DFT results

Cd1 Mg1 Te3 Zn1 (P3m1), +1% biaxial strain parallel to (0001) by r²SCAN -> ε(0) 9.7
Ce1 La1 Te6, freestanding sheet, +1% in-plane biaxial strain by GGA-PBEsol (remark: doubtful) -> net magnetic moment μ 0.08 μ_B/atom
fluorite cadmium difluoride, +1% biaxial strain parallel to (111) by PET-OMat-S (machine-learned potential) -> atomic volume 13.9 Å3/atom; vs experiment: unstrained CdF2 (Fm-3m): volume = 13.03 Å³/atom (diffraction)
Al1 Ga1 N2 (P3m1), under biaxial strain of -3% in the (112̄0) plane, other dimensions fixed by r²SCAN -> calculated bandgap energy 3.80 eV
rock-salt ScS (Fm-3m) by GGA-PBE -> density of states N(E) averaged over approximately EF ± 0.2 eV 0.543 states/eV per atom, average band velocity magnitude at EF 7.135 10⁵ m/s, isotropically averaged Drude plasma energy 6.501 eV, ⟨ρλ⟩ (orientational average) 8.771 10⁻¹⁶ Ω m²
Ga1 In1 P1 Sb1 (P3m1) by PET-OMat-S (machine-learned potential) -> formation energy per atom -0.07 eV/atom
Hf1 O4 Sn1 (F4̄3m) by r2SCAN+D3(BJ)-ATM -> lowest q = 0 optical phonon frequency ν_opt (minus sign if imaginary) -29.24 cm⁻¹, orientationally averaged electronic relative permittivity εr,∞ 2.201, n_avg (long-wavelength limit, mean over directions) 1.484, signed birefringence (nε − nω) 0.000
Ge3 Mo10 Si3 (Fmm2), -3.6% strain applied along the [100] axis by GGA-PBE -> calculated bandgap energy 0.00 eV
PtAuRuAl (Pmmm), at 9 GPa by r²SCAN -> density of states N(E) averaged over approximately EF ± 0.2 eV 0.759 states/eV per atom, average band velocity magnitude at EF 4.206 10⁵ m/s
Nd1 O3 Ru1 (Pm3̄m) by SevenNet-0 (machine-learned potential) -> atomic volume 12.5 Å3/atom
As1 Ge1 P1 Zn1 (I2₁2₁2₁) by GGA-PBE -> unit-cell edge length a 5.595 Å, b 5.643 Å, c-axis length 11.12 Å, mass per unit volume 4.613 g/cm^3, mean nearest-neighbour (NN) spacing 2.404 Å, smallest first-neighbour distance of germanium 2.381 Å
lime (CaO), at 6 gigapascals by r²SCAN -> calculated direct band gap 4.533 eV; vs experiment: CaO (NaCl type, Fm-3m) at ambient pressure: smallest direct gap = 6.88 eV (single crystal, 2 K, direct gap at X point)
Br8 Cd1 Hg3 (P4̄2m), under biaxial strain of +2% in the (001) plane, other dimensions fixed by PBE+D3(BJ) -> strain energy 2.540 meV/atom, average of the two in-plane principal stresses (tension taken as positive) 0.662 GPa
H1 Li1 O6 V2 (R3) by GGA-PBE (remark: doubtful: it includes the strain energy of another functional's geometry) -> formation energy per atom -1.86 eV/atom
Al1 La2 Lu1 O6 (Pm), +1.6% biaxial strain parallel to (001) by GGA-PBE -> electron band mass 0.53 m0
AlB2-type calcium disilicide (P6/mmm) by r²SCAN -> atomic volume 20.3 Å3/atom; vs experiment: CaSi2 (P-3m1): volume = 22.25 Å³/atom (diffraction)
In3Al3PAs5 (P3m1), +3% biaxial strain in the (0001) plane by LDA -> lattice strain perpendicular to the (0001) planes -1.654 %
CuPt-ordered InGaP2 (R3m), +1.5% uniaxial strain along [0001], other dimensions held by HSE06@PBE -> calculated direct band gap 1.358 eV; vs experiment: unstrained Ga0.5In0.5P (CuPt-ordered, R3m): band gap = 1.85 eV (298 K, ordered alloy, smallest gap observed)
Pt2 Se3 Te1 (P2/m), +2% biaxial strain parallel to (001) by r2SCAN+D3(BJ) -> atomic volume 21.8 Å3/atom
Re2 S4 Se2 V1, freestanding sheet by GGA-PBEsol -> mean nearest-neighbour (NN) spacing 2.372 Å, vertical height h between the lowest and highest atoms 3.221 Å, unit-cell edge length a 3.130 Å, b 16.66 Å, mean distance d_avg of the 6 nearest atoms from the Re site 2.411 Å
wurtzite gallium mononitride (P6₃mc), -1.5% biaxial strain parallel to (112̄0) by GGA-PBEsol -> calculated bandgap energy 1.80 eV; vs experiment: unstrained GaN (hexagonal, P63mc): band gap = 3.4 eV
Sc3AlIn2N6 (P31m) by GGA-PBEsol -> mass per unit volume 4.788 g/cm^3, mean nearest-neighbour (NN) spacing 2.017 Å, unit-cell edge length a 6.015 Å, c-axis length 5.264 Å, mean distance d_avg of the 4 nearest atoms from the Sc site 2.083 Å
SnSiC2 (R3m) by GGA-PBEsol -> compression modulus 169 GPa
In6N5P (Cm) by MACE-MPA-0 (machine-learned potential) (remark: without LO-TO splitting) -> highest phonon wavenumber at q = 0 (without LO–TO splitting) 518 cm⁻¹
FeBiBr (Pmn21), on the lattice of FeBiI by GGA-PBE -> net magnetic moment μ 0.71 μ_B/atom
Cd3 Pb1 Se2 Te2 (Pm) by SevenNet-l3i5 (machine-learned potential) -> formation energy per atom -0.48 eV/atom
Ti3Cu2Al (Pmmn), +2.4% uniaxial strain along [010] by GGA-PBE -> density of states N(E) averaged over approximately EF ± 0.4 eV 0.619 states/eV per atom
Be1 Mg1 Se2 (P6₃mc) by GGA-PBE -> lowest q = 0 optical phonon frequency ν_opt (minus sign if imaginary) 40.25 cm⁻¹, orientationally averaged electronic relative permittivity εr,∞ 5.401
Ag1 La1 O7 Ta2 (I4̄m2), -2% strain applied along the [110] axis by PET-MAD-S 1.6 (machine-learned potential) -> strain energy 2.917 meV/atom, uniaxial stress (+ tensile, − compressive) -2.983 GPa
Co3 Fe2 Pt3 (P4mm) by EAM (force field) -> G_Hill 53.92 GPa, polycrystalline Young's modulus (Hill) 148.1 GPa, elastic tensor component C11 288.9 GPa, elastic tensor component C12 167.7 GPa, elastic tensor component C13 185.7 GPa, elastic tensor component C33 184.8 GPa
type-VIII clathrate elemental silicon, at 1.5 gigapascals by GGA-PBE -> harmonic mean of the directional hole effective masses 0.411 m0; vs experiment: Si (Fd-3m) at ambient pressure: hole mass = 0.54 m_e
zinc-blende GaP (F-43m), +2% biaxial strain in the (110) plane, other dimensions held by LDA -> electron band mass 0.18 m0; vs experiment: unstrained GaP (zincblende, F-43m): electron mass = 0.34 m_e